First-principles data

formula & space group & lab value & method & result \\
\hline
ferroelectric LiNbO3 & R3c & a = 5.147, c = 13.856 Å (trigonal R3c, 298 K) & optB86b-vdW & unit cell dimension a 5.146 Å; c 13.900 Å \\
cubic perovskite TlMnCl3 & Pm-3m & a = 5.02 Å (G0, cubic perovskite, 330 K) & HSEsol & unit cell dimension a 4.963 Å \\
spinel manganese thiochromite & - & a = 10.055 Å (cubic) & r2SCAN meta-GGA & unit cell dimension a 10.104 Å \\
rock-salt manganese monoxide & Fm$\bar{3}$m & a = 4.45 Å & LAK & unit cell dimension a 4.462 Å \\
demicheleite-(I) (bismuth sulfide iodide) & - & a = 8.513, b = 4.176, c = 10.262 Å (powder X-ray diffraction, on the paper's own axes) & r²SCAN0 & unit cell dimension a 8.755 Å; lattice parameter b 4.181 Å; c 10.632 Å \\
α-BiBO & - & a = 7.12, b = 4.995, c = 6.508 Å (four-circle X-ray diffraction, on the paper's own axes) & r²SCANh & unit cell dimension a 7.065 Å; lattice parameter b 5.084 Å; c 6.531 Å; crystallographic angle β 105.33 deg \\
monoclinic tungsten(IV) oxide & - & a = 4.86, c = 2.77 Å (distorted rutile, rutile-type tetragonal cell of distorted structure, on the paper's own axes) & DFT-LDA & unit cell dimension a 5.526 Å; lattice parameter b 4.862 Å; c 5.615 Å; crystallographic angle β 120.81 deg \\
monoclinic Ba$_{2}$GaSe$_{4}$ & P2$_{1}$/c & a = 13.239, b = 6.431, c = 20.643 Å (single crystal, single-crystal X-ray diffraction, on the paper's own axes) & HSE06 hybrid DFT & unit cell dimension a 13.296 Å; lattice parameter b 6.476 Å; c 20.918 Å; crystallographic angle β 104.18 deg \\